DFT results

Crystal, Space group, Case, Functional, Result, experiment
ZnTe, "F-43m, cubic", -0.5% biaxial strain parallel to (001), DFT (LDA), m_e* 0.09 m_e, unstrained ZnTe (F-43m): electron mass 0.13 m_e
perovskite-type YRh3B, -, -, PET-OMAD-S (machine-learned potential), polycrystalline longitudinal sound velocity 5.615 km s⁻¹; polycrystalline shear wave velocity 2.980 km s⁻¹; Debye temperature from elastic constants 409.0 K, -
Ta2AsP, "Pc, monoclinic", -, revPBE, theoretical E_gap 0.0 eV, -
AuCu3-type YSn3, "Pm-3m, cubic", -, DFT-PBEsol, lowest zone-center optical phonon frequency (negative if imaginary) 75.07 cm⁻¹; electron-phonon coupling constant λ 0.977; electron mean free path at room temperature 4.713 nm, -
rock-salt CsF, "Fm-3m, cubic", -3% biaxial strain parallel to (001), DFT-PBEsol, directionally averaged hole effective mass (harmonic mean) 1.567 m_e; energy relative to the unstrained structure 10.77 meV/atom; mean in-plane normal stress in the tension-positive convention -2.151 GPa, -
MoRu2Al, "Fm-3m, cubic", -, DFT (LDA), ΔE_f -0.3 eV atom⁻¹, -
Al2NP, R3m, -, PBE+D3(BJ), stiffness matrix element C44 51.16 GPa; Hill-averaged Poisson ratio 0.285; Vickers hardness H_V from an empirical formula 8.711 GPa; polycrystalline longitudinal sound velocity 8.338 km s⁻¹; polycrystalline shear wave velocity 4.570 km s⁻¹; Debye temperature from elastic constants 616.9 K, -
B2 AgCd, -, -1.2% [111] uniaxial strain, PET-OMAD-S (machine-learned potential), volume 18 Å³/atom, unstrained AgCd (Pm-3m): volume 18.46 Å³/atom (diffraction)